Simulation summary

DFT (r2SCAN) predicts that the copper gold sulfide Cu3AuS2 [No. 1] has a shortest Cu–S distance of 2.17 Å and a shortest Au–S distance of 2.36 Å.
DFT (r2SCAN) gives Ta2Ge [Pnma] (remark: metallic, and in good metals electrons carry most of the heat) a bulk modulus divided by modulus of rigidity of 1.94, a longitudinal speed of sound of 4.98 km/s, a transverse elastic wave velocity v_t of 2.75 km/s, an average speed of sound of 3.07 km/s, a Debye temp. of 356 K and a minimum phonon thermal conductivity of 0.89 W/(m K).
r²SCAN+rVV10 gives Au2GeTe3 [No. 36] an E_F-referenced center of mass of the occupied Te 5s partial DOS of -12.16 eV, a number of electrons in occupied 5p states per Te atom of 4.3 and an E_F-referenced center of mass of the occupied Te 5p partial DOS of -3.76 eV.
DFT (r2SCAN) gives La4CoGa2 [P21/m] a calculated E_gap of 0.0 eV.
r²SCAN+rVV10 predicts that the yttrium bismuth selenide Y7BiSe5 [No. 63] has a shortest Y–Se distance of 2.79 Å and a shortest Y–Bi distance of 3.09 Å.
DFT (r2SCAN) gives the Sr-Pt-In compound SrPt2In2 [No. 11] a partial DOS of Sr 4d states at E_F per eV and Sr atom of 0.35, a partial DOS of Pt 5d states at E_F per eV and Pt atom of 0.26, a partial DOS of In 5s states at E_F per eV and In atom of 0.090 and a partial DOS of In 5p states at E_F per eV and In atom of 0.49.
DFT (r2SCAN) gives the Sc-Zr-Ni compound ScZr2Ni2 [No. 12] a number of electrons per f.u. not assigned to any atom of 0.08.
hybrid DFT (HSE06) predicts that Mo3O16P4 [No. 14] has a highest Mo on-site moment magnitude within atom-centered spheres of 1.11 μB.
r²SCAN+rVV10 gives K2Pb2SSe2 [No. 12] an effective mass of electrons of 0.43 m₀.
r²SCAN shifted to the HSE06 gap predicts that the strontium manganese rhodium oxide SrMnRhO6 [No. 149] has a static refractive index n(0) of 2.84, an ε_inf of 8.09, a refractive index at 589 nm of 3.91, a long-wavelength Δn of 0.390, a birefringence at a wavelength of 589 nm of 0.747 and a direct absorption edge (α = 1 μm⁻¹) of 1.41 eV.
DFT (r2SCAN) predicts that the lanthanum platinum copper boride La2Pt6CuB [No. 166] has a number of electrons in occupied 3d states per Cu atom of 9.7, an E_F-referenced center of mass of the occupied Cu 3d partial DOS of -2.50 eV, a number of electrons in occupied 2p states per B atom of 2.6 and an E_F-referenced center of mass of the occupied B 2p partial DOS of -5.14 eV.
DFT (r2SCAN) gives ZrCoRhSi2 [I-4m2] an average volume of zirconium atoms by Bader partitioning of 13.9 Å³, an average volume of cobalt atoms by Bader partitioning of 12.6 Å³, an average volume of rhodium atoms by Bader partitioning of 18.4 Å³ and an average volume of silicon atoms by Bader partitioning of 13.4 Å³.
DFT (r2SCAN) predicts that the lanthanum ruthenium antimonide LaRu2Sb2 [No. 139] has an imaginary part of the interband dielectric function at 3 eV of 12 and an imaginary part of the interband dielectric function at 5 eV of 9.3.
DFT (r2SCAN) gives K2Ca3Si3O10 [P-1] an average volume per atom of 14 Å^3/atom.
DFT (r2SCAN) gives ZrRhPtIn [I-4m2] an elastic constant C11 of 223 GPa, an elastic constant C12 of 158 GPa, an elastic constant C13 of 153 GPa, an elastic constant C33 of 274 GPa, an elastic constant C44 of 77.5 GPa and an elastic constant C66 of 116 GPa.
DFT (r2SCAN) gives the strontium magnesium molybdenum nitride Sr2MgMoN4 [No. 59] an average volume per atom of 16 Å^3/atom.
r²SCAN+U predicts that CrSiO2 [P2/c] has an electric field gradient V_zz at O of 3.90 ×10²¹ V/m², an EFG asymmetry parameter η at the O site of 0.23, an absolute value of the nuclear quadrupole coupling constant of oxygen of 2.41 MHz and a highest nuclear quadrupole resonance frequency of oxygen of 0.717 MHz.
DFT (r2SCAN) predicts that the Y-Pt-Bi compound YPt10Bi [No. 47] has a density of states at the Fermi level of 0.68 per eV per atom.
r²SCAN+rVV10 predicts that C16H13F6N5O [No. 1] has a formation enthalpy of -0.4 eV atom⁻¹.
r²SCAN+rVV10 predicts that the strontium calcium copper antimonide SrCaCuSb2 [No. 36] has a G-modulus of 22.1 GPa, a Young's modulus of 56.7 GPa, a lateral contraction ratio ν of 0.28, a calculated density of 5.13 g cm⁻³, a bulk modulus B of 40.3 GPa and an elastic anisotropy index Aᵁ of 1.3.
DFT (r2SCAN) gives the Y-Ag-Pb compound YAgPb [No. 189] a plasma frequency of 1.28 eV, a Fermi velocity v_F (rms) of 3.47 ×10⁵ m/s, a ρ·λ of 109 ×10⁻¹⁶ Ω m², a smallest principal plasma frequency of 1.04 eV, a Drude plasma energy (maximum over directions) of 1.67 eV and a ρ_0λ along the best axis of 69.9 ×10⁻¹⁶ Ω m².
DFT (r2SCAN) predicts that the Sr-Au-Al compound SrAu3Al2 [No. 62] has a shortest Au–Al distance of 2.53 Å and a shortest Sr–Au distance of 3.29 Å.
r²SCAN+rVV10 gives the rubidium protactinium fluoride RbPaF6 [No. 67] an average volume per atom of 18 Å^3/atom. Experiment gives RbPaF6 (Cmme) a volume of 17.73 Å³/atom (diffraction).
DFT (r2SCAN) predicts that VNi9Sn2 [P4/mmm] has an ε_1 at 633 nm of -10 and an Im(ε) at 633 nm of 27.